Calculated properties

K2S2O5 (P21/m) was studied in r²SCAN, where its calculated maximum gap around the Fermi energy equals 3.786 eV and its calculated electronic gap between occupied and empty levels equals 3.786 eV. Y2GeO5 (No. 15) was studied in HSE06, where its calculated maximum gap around the Fermi energy equals 5.867 eV and its calculated electronic gap between occupied and empty levels equals 5.867 eV. A neutral Y vacancy in LiYPo2 (R-3m) (28-atom cell) was studied in r²SCAN, where its calculated maximum gap around the Fermi energy equals 1.127 eV and its calculated electronic gap between occupied and empty levels equals 0.000 eV. Within PBEsol, Hg2Zn3Te5 (11-20) (No. 160) (8.8 Å slab) is found to have a surface energy of 0.2 J/m^2. Ir4Pt2AlCo5 (No. 139) was studied in r²SCAN, where its mean density of states in a window of roughly ±0.4 eV centred on E_F equals 0.842 states/eV per atom, its near-E_F spin polarization equals -27.56 % and its largest on-site spin moment equals 2.214 μ_B. TiNbF6 (No. 225) was studied in PBEsol (remark: doubtful: two programs disagree under PBEsol), where its largest on-site spin moment equals 1.098 μ_B. Within rVV10, a two-dimensional (2D) nanosheet of NbMo2Se6 (No. 8) (thickness of 2 layers) is found to have a mean density of states in a window of roughly ±0.2 eV centred on E_F of 0.511 states/eV per atom. Within r²SCAN, Al-site Pt (next to 1 C and 3 N) in Al6C3N2 (No. 166) (on 1 of 24 sublattice sites) is found to have a lattice parameter along the a axis of 3.269 Å, a lattice parameter c of 40.49 Å, an avg. dopant–NN distance (4 neighbors) of 2.193 Å and a ΔV_atom/V_atom of 1.380 %. Within BEEF-vdW, O substituting for N (next to 4 Hf and 2 Zr) in HfZr3TiN5 (I4mm) (1 in 25) is found to have an energy of substitution of -1.3 eV. Gd substituting for In in chalcopyrite CuInS2 (I-42d) (1 in 8) was studied in r²SCANh, where its calculated maximum gap around the Fermi energy equals 1.199 eV, its calculated electronic gap between occupied and empty levels equals 1.199 eV, its total magnetization of the cell equals 7 μ_B and its largest on-site spin moment equals 6.826 μ_B. Experiment gives undoped CuInS2 (I-42d) a band gap of 1.5 eV (optical absorption and thermoreflectance). Within LDA, a neutral interstitial N atom in ScPd5In2 (No. 139) (32-atom supercell) is found to have a mean density of states in a window of roughly ±0.4 eV centred on E_F of 0.341 states/eV per atom. Within PBEsol, V5S4 (No. 87) is found to have an average volume per atom of 14 Å³ per atom. In experiments on it, the volume is 14.47 Å³/atom (diffraction). A neutral S vacancy (next to 4 Cd) in Cd2ZnS2Se (Cm) (24-atom cell, from the pure elements) was studied in r²SCAN, where its energy of formation equals 2.6 eV. Ca2PtAu (110) (No. 123) (7.4 Å slab) was studied in r²SCAN, where its ⟨d_NN⟩ equals 2.972 Å, its film thickness measured between the outermost atomic centers equals 5.038 Å and its minimum nearest-neighbour distance equals 2.856 Å. La4GeP2Se (No. 2) was studied in optPBE-vdW, where its mean density of states in a window of roughly ±0.4 eV centred on E_F equals 0.355 states/eV per atom. A two-dimensional (2D) nanosheet of Sn2SSe3 (No. 31) (1L) was studied in HSE06+D3, where its ⟨d_NN⟩ equals 2.636 Å, its vertical distance between the top and bottom atoms equals 3.164 Å, its lattice parameter along the a axis equals 3.771 Å and its b-axis length equals 6.522 Å. Within PBEsol, a neutral Lu vacancy (site 4 of 4) in Sr3Lu4O9 (R3) (32-atom cell) is found to have a total magnetization of the cell of 3 μ_B and a largest on-site spin moment of 0.374 μ_B. Within HSE06, ZnSnGe2O7 (No. 5) is found to have a lattice parameter along the a axis of 6.667 Å, a b-axis length of 8.507 Å and a lattice parameter c of 4.923 Å. Within PBEsol, ScZrN2 (No. 166) is found to have a B_0 of 240 GPa. WPt4 (No. 87) was studied in EAM (force field), where its B_0 equals 222 GPa. Within HSE06+D3, a two-dimensional (2D) nanosheet of Mg2Ga2S5 (No. 164) (1L) is found to have a calculated smallest direct gap of 2.569 eV and a reciprocal of the direction-averaged inverse hole effective mass of 0.579 m_0. Within r²SCAN, Ti7Mn2 (110) (No. 12) (11.5 Å slab) is found to have a surface energy of 2.3 J/m^2. Within rev-vdW-DF2, Ti2TaMn (110) (No. 123) (12.6 Å slab) is found to have a calculated band gap E_g of 0.0 eV. CdZn2S2Te (No. 44) was studied in LAK (remark: doubtful: it includes the strain energy of another functional's geometry), where its E_form equals -0.8 eV per atom. Within PBEsol, BiO2 (110) (No. 15) (10.7 Å slab) is found to have a work function φ of 5.4 eV. ThPo2Br2 (C2/m) was studied in PBEsol (remark: without LO-TO splitting), where its top zone-centre optical mode equals 165 cm^-1. FrZnAs (11-20) (No. 187) (8.5 Å slab) was studied in HSE06, where its surface energy equals 0.3 J/m^2. Within HISS, Sn-site Ge (site 3 of 6) in AuCuSn2 (No. 1) (on 1 of 12 sublattice sites) is found to have a mean density of states in a window of roughly ±0.4 eV centred on E_F of 0.308 states/eV per atom. Sn4Ge4S3Se5 (No. 6) was studied in r²SCAN+rVV10, where its lattice parameter along the a axis equals 9.017 Å, its b-axis length equals 3.905 Å and its lattice parameter c equals 11.12 Å. chalcopyrite CdSiP2 was studied in HSE06, where its reciprocal of the direction-averaged inverse hole effective mass equals 0.300 m_0. Experiment gives it a hole mass of 0.7 m_e (chalcopyrite). Within PBEsol+DMFT, a neutral Mn-on-Si antisite defect in MnFeSi2 (No. 123) (32-atom supercell) is found to have a largest paramagnetic-state d-shell local moment at long times of 2.516 μ_B and an instantaneous d-shell moment (maximum over sites) of 2.906 μ_B. Within r²SCAN, the (100) surface of Al3PAs2 (I-4m2) (4.0 Å film) is found to have an EA of 3.7 eV.